Calculated properties

CdZnS2 [P-4m2]
functional: PBE
calculated direct band gap: 1.367 eV

CdAlInTe₄ [#82]
functional: WC
calculated direct band gap: 1.254 eV

Al₂B₃N₃P₂ [#8]
functional: LDA
calculated direct band gap: 1.514 eV

SiGe [#156], -1.5% [11̄00] uniaxial strain
functional: RPBE
calculated direct band gap: 0.639 eV

AgKBr₂ [#123]
functional: HSE06@PBE
calculated direct band gap: 1.853 eV

As₂S₃ [#2]
functional: PBE+D3(BJ)
calculated direct band gap: 1.820 eV
measured: As2S3 (phase not stated): smallest direct gap = 2.9 eV (single crystal, optical absorption and reflectivity)

A-type Y2O3 [P-3m1]
functional: PBE
calculated direct band gap: 4.426 eV
measured: Y2O3 (Ia-3): band gap = 5.6 eV (approximate value)

Ge₃Si₃N₈ [#174]
functional: HSEsol
calculated direct band gap: 4.617 eV

SiSn [Cm]
functional: r²SCAN+rVV10
remark: doubtful: the gap is so narrow that the bands may be crossed or inverted
calculated direct band gap: 0.283 eV

ThS2 [Pnma], on the lattice of ThSe2
functional: HSE06
calculated direct band gap: 2.511 eV

ZrPtS₄ [#10], strained +2.25% in shear between [010] and [001]
functional: GW (G0W0@LDA)
calculated direct band gap: 1.425 eV

InGa₂As₃ [#119], -1.6% (001) biaxial strain
functional: PBEsol
remark: doubtful: the gap is so narrow that the bands may be crossed or inverted
calculated direct band gap: 0.036 eV

MgZn₃O₄ [#156], +3% (0001) biaxial strain
functional: PBE+D4
calculated direct band gap: 1.099 eV
measured: MgZn3O4 (alloy, P63mc): band gap = 3.83 eV (film, optical absorption)

Ag₂SnWO₆ [#148]
functional: HSE06@PBE
calculated direct band gap: 3.822 eV

PtSe2, sheet
functional: PBEsol
calculated direct band gap: 1.491 eV

Zr₃GeO₈ [#121], +1.6% (001) biaxial strain
functional: HSE06@PBE
calculated direct band gap: 6.040 eV

cubic SrTiO3 [Pm-3m], +3% uniaxial strain along [111], other dimensions held
functional: PW91
calculated direct band gap: 2.047 eV
measured: unstrained SrTiO3 (Pm-3m): smallest direct gap = 3.85 eV (spectroscopic ellipsometry at room temperature)

Ca2AuAs [Fm-3m], -1.5% biaxial strain in the (110) plane
functional: HSE06
calculated direct band gap: 0.399 eV

SiGe₅N₈ [#6], -1.5% [010] uniaxial strain, lateral dimensions fixed
functional: HSE06@PBE
calculated direct band gap: 4.147 eV

Pb₂ZrTiO₆ [#99]
functional: HSEsol
calculated direct band gap: 3.954 eV

CuPt-ordered GaAlAs₂
functional: GW (G0W0@PBEsol)
calculated direct band gap: 1.838 eV

Ta2O5 [Cmmm], +1.2% biaxial strain in the (010) plane
functional: PBE0@PBE
calculated direct band gap: 5.030 eV
measured: unstrained Ta2O5 (Amm2): band gap = 4.0 eV (powder, diffuse reflectance)

cubic perovskite PbSnO₃
functional: PBE
calculated direct band gap: 1.459 eV
measured: PbSnO3 (Fd-3m): band gap = 2.8 eV (powder, UV-vis diffuse reflectance)

CdZnW₂O₈ [#3], +3% [010] uniaxial strain
functional: HSE06@PBE
calculated direct band gap: 4.750 eV

α-HGaO2 [Pnma]
functional: HSE06@PBE
calculated direct band gap: 5.381 eV
measured: HGaO2 (α, orthorhombic, Pnma): optical gap = 5.27 eV (direct allowed, sol-gel film on quartz annealed at 300 C, UV-VIS absorption)

GaBP₂ [#160], -1% (0001) biaxial strain
functional: HSE06@PBE
calculated direct band gap: 2.102 eV

Rb₂TeCl₃Br₃ [#160], +4.5% [112̄0] uniaxial strain
functional: HSE06@PBE
calculated direct band gap: 3.143 eV

AlB₃N₄ [#12], +0.5% (001) biaxial strain
functional: PBE0@PBE
calculated direct band gap: 4.835 eV

Li₂TaNbO₆ [#146], +3.6% (0001) biaxial strain
functional: HSE06@PBE
calculated direct band gap: 5.353 eV

ilmenite-type ZnSnO3 [R-3], at 4.5 GPa
functional: HSE06
calculated direct band gap: 3.519 eV
measured: ZnSnO3 (R-3) at ambient pressure: band gap = 3.7 eV (powder, optical absorption)

BC₂N [#17], P = 4 GPa
functional: HSE06@PBE
calculated direct band gap: 3.374 eV

Sr₂HfSnO₆ [#87]
functional: r2SCAN
calculated direct band gap: 4.986 eV